stannite-type ZnCu2GeTe4 by HSE06 hybrid DFT → formation energy -0.3 eV atom⁻¹
BaIrBr6 in R-3m by GGA-PBEsol → formation energy -1.1 eV atom⁻¹
ZrCu2RbKTe4 in No. 3 by SevenNet-l3i5 (machine-learned potential) → formation energy -0.8 eV atom⁻¹
stannite copper zinc germanium selenide by TM (remark: doubtful: it includes the strain energy of another functional's geometry) → formation energy -0.3 eV atom⁻¹
NbHf2Ag2PO10 in No. 5 by GGA-PBEsol → formation energy -2.4 eV atom⁻¹
Al2InAs2P in No. 156 by GGA-PBEsol → formation energy -0.4 eV atom⁻¹
SnGeBi2Te5 in No. 160 by rVV10 → formation energy -0.2 eV atom⁻¹
SiO2 in Cc by DFT-LDA (remark: doubtful: it includes the strain energy of another functional's geometry) → formation energy -3.0 eV atom⁻¹; vs experiment: formation enthalpy = -907.4 kJ/mol (298.15 K, assessed thermochemical data)
Si6C4SnGe in No. 8 by HSE06 hybrid DFT → formation energy 0.5 eV atom⁻¹
Hf-Au-Al compound HfAuAl in No. 194 by GGA-PBEsol → formation energy -0.6 eV atom⁻¹
KHfF5 in Immm by GGA-PBEsol (remark: doubtful: two programs disagree under PBEsol) → formation energy -3.6 eV atom⁻¹
MgAgInSn in Cm by GGA-PBEsol → formation energy -0.1 eV atom⁻¹
Mn4AlC (manganese aluminum carbide) in No. 97 by MS-B86bl → formation energy 0.5 eV atom⁻¹
MgNb2O5 in Cmcm by HSE06 hybrid DFT → formation energy -2.6 eV atom⁻¹
SrInCuS3 (strontium indium copper sulfide) in No. 63 by DFT-LDA → formation energy -1.1 eV atom⁻¹
GaGeSi6 in R3 by OFR2 (remark: doubtful: it includes the strain energy of another functional's geometry) → formation energy 0.2 eV atom⁻¹